DFT results

compound	symmetry	functional	result	observed
Co$_2$Ti$_3$VP$_6$O$_{24}$	P1	r2SCAN+U shifted to the HSE06 gap	long-wavelength index of refraction 1.96; optical permittivity ε$_{opt}$ 3.84; refractive index at a wavelength of 589 nm 1.63; birefringence Δn at long wavelengths 0.354; 589 nm birefringence 0.966; optical absorption edge at 1 μm⁻¹ (direct transitions only) 1.48 eV	-
La2CuZn4Al3	P-4m2	r2SCAN meta-GGA	bare conduction-electron plasma energy E$_p$ 4.48 eV; minimum unscreened ħω_p over polarizations 4.25 eV; first (lowest) plasmon energy 12.97 eV; total solar absorptance of an opaque surface 40 %; T$_{vis}$ of a 10 nm film 23 %; spectral width of the indefinite-permittivity range 0.00 eV	-
Zn$_4$LaBa	P6/mmm	r2SCAN meta-GGA	bare conduction-electron plasma energy E$_p$ 3.63 eV; minimum unscreened ħω_p over polarizations 1.77 eV; first (lowest) plasmon energy 11.23 eV; −ε′/ε″ (633 nm) 0.40; total solar absorptance of an opaque surface 40 %; T$_{vis}$ of a 10 nm film 33 %	-
Pd$_4$TiZrHfP$_4$	Pm	r2SCAN meta-GGA	interband contribution to ε$_2$ at 0.5 eV 20; interband contribution to ε$_2$ at 0.75 eV 28; interband contribution to ε$_2$ at 1 eV 29; interband contribution to ε$_2$ at 1.25 eV 25; interband contribution to ε$_2$ at 1.5 eV 26; interband contribution to ε$_2$ at 2 eV 23	-
Zr3Co2PdAl3	P-62m	r2SCAN meta-GGA	elastic stiffness constant C$_{11}$ 223 GPa; elastic stiffness constant C$_{12}$ 78.3 GPa; elastic stiffness constant C$_{13}$ 123 GPa; elastic stiffness constant C$_{33}$ 166 GPa; elastic stiffness constant C$_{44}$ 99.1 GPa	-
Ni$_2$NbB$_2$	I4/mmm	r2SCAN meta-GGA	interband contribution to ε$_2$ at 0.5 eV 70; interband contribution to ε$_2$ at 0.75 eV 41; interband contribution to ε$_2$ at 1 eV 28; interband contribution to ε$_2$ at 1.25 eV 23; interband contribution to ε$_2$ at 1.5 eV 22; interband contribution to ε$_2$ at 2 eV 21	-
Mg$_2$LaSr	P4/mmm	r2SCAN meta-GGA	shear modulus 18.5 GPa; Young's modulus 45.1 GPa; negative ratio of transverse to axial strain 0.22; mass density 3.36 g/cm^3; bulk modulus B 26.6 GPa; universal anisotropic index 1.6	-
NbHfN	P4/nmm	r2SCAN meta-GGA	interband contribution to ε$_2$ at 3 eV 9.3; interband contribution to ε$_2$ at 5 eV 11	-
Cu2HfSe3	C2/m	r2SCAN meta-GGA	K$_0$ 54 GPa	-
Ca3MgSi2O8	C2/c	r2SCAN meta-GGA	volume per atom 12 Å³ per atom	volume = 11.76 Å³/atom (293 K, diffraction)
PdCu$_2$Si	Cmcm	r2SCAN meta-GGA	per-atom electron population of the occupied Cu(3d) states 9.7; Cu 3d-band center vs. E$_F$ (occupied states) -3.58 eV; per-atom electron population of the occupied Pd(4d) states 9.4; Pd 4d-band center vs. E$_F$ (occupied states) -3.84 eV; per-atom electron population of the occupied Si(3p) states 3.2; Si 3p-band center vs. E$_F$ (occupied states) -4.78 eV	-
C$_5$H$_5$Cs	Pnma	r2SCAN+rVV10	cesium electric field gradient (V$_{zz}$) -8.93 ×10²¹ V/m²; EFG asymmetry parameter η at the Cs site 0.11; magnitude of the Cs quadrupole coupling constant 0.741 MHz; Cs NQR frequency ν$_{NQR}$ (highest line) 0.159 MHz	-
Co$_8$Mg	I4/mmm	r2SCAN meta-GGA	resistivity–mean free path product along the worst axis 13.8 ×10⁻¹⁶ Ω m²; degree of transport spin polarisation 61 %	-
In$_2$Cu$_4$TiSc	P4/mmm	r2SCAN meta-GGA	shear modulus 55.1 GPa; Young's modulus 143 GPa; negative ratio of transverse to axial strain 0.30; mass density 7.74 g/cm^3; bulk modulus B 120 GPa; universal anisotropic index 1.8	-
Fe$_3$Na$_2$Cl$_8$	R-3	r2SCAN+U	splitting between the top valence band and the next same-spin band 0.00 eV	-
Mn$_3$Sr$_4$Ge$_3$O$_{15}$	P6$_3$/m	r2SCAN+U	absorption cross section per unit volume of a small sphere in water from 400 to 700 nm 2.9 μm²/μm³; absorption cross section per unit volume of a small sphere in water from 700 to 1350 nm 1.1 μm²/μm³	-